First-principles data

## hexagonal intermetallic PtCu (P6̄m2)
DFT (r2SCAN) results
ρ(300 K): 4 μΩ cm

## body-centered cubic vanadium, at 12 GPa
DFT (PBEsol) results
remark: doubtful
ρ(300 K): 20 μΩ cm
experimental value: V (bcc, Im-3m) at ambient pressure: resistivity 20 μΩ cm (300 K)

## fluorite-type LaH2 (Fm-3m), -1.5% biaxial strain in the (001) plane, other dimensions held
DFT (r2SCAN) results
ρ(300 K): 20 μΩ cm
experimental value: unstrained LaH2 (Fm-3m): resistivity 30 μΩ cm (295 K)

## MoH2 (Fm-3m)
DFT (r2SCAN) results
ρ(300 K): 22 μΩ cm

## trigonal WMoCAl (P3m1)
DFT (r2SCAN) results
ρ(300 K): 38 μΩ cm

## face-centered cubic aluminum, at 9 GPa
DFT (r2SCAN) results
ρ(300 K): 1 μΩ cm
experimental value: Al (Fm-3m) at ambient pressure: resistivity 2.7 μΩ cm

## TaMo (Pm-3m)
DFT (PBEsol) results
ρ(300 K): 4 μΩ cm

## trigonal TiMoN (titanium molybdenum nitride) (P3m1)
DFT (PBEsol) results
ρ(300 K): 16 μΩ cm

## hexagonal niobium monocarbide (P6₃/mmc), on the lattice of NbN
DFT (r2SCAN) results
ρ(300 K): 45 μΩ cm
experimental value: unstrained NbC (NaCl type, Fm-3m): resistivity 34 μΩ cm

## MAX-phase Ti₂AlN, +1% biaxial strain in the (0001) plane
DFT (PBEsol) results
remark: doubtful
ρ(300 K): 18 μΩ cm
experimental value: unstrained Ti2AlN (P63/mmc): resistivity 34.3 μΩ cm (300 K, residual resistivity ratio 2.8)

## CsCl-type RuSi (Pm-3m)
DFT (r2SCAN) results
ρ(300 K): 5 μΩ cm

## B2 MgRh
DFT (r2SCAN) results
ρ(300 K): 4 μΩ cm

## tetragonal Ti₂CN (P4/nmm), 2 + 2 superlattice
DFT (PBEsol) results
ρ(300 K): 15 μΩ cm

## rock-salt titanium mononitride
DFT (r2SCAN) results
ρ(300 K): 17 μΩ cm
experimental value: resistivity 21.7 μΩ cm (bulk)

## HfAl2 (I4/mmm)
DFT (PBEsol) results
ρ(300 K): 17 μΩ cm

## B2 ruthenium aluminide
DFT (r2SCAN) results
ρ(300 K): 7 μΩ cm
experimental value: resistivity 14.3 μΩ cm (polycrystal, 300 K, van der Pauw)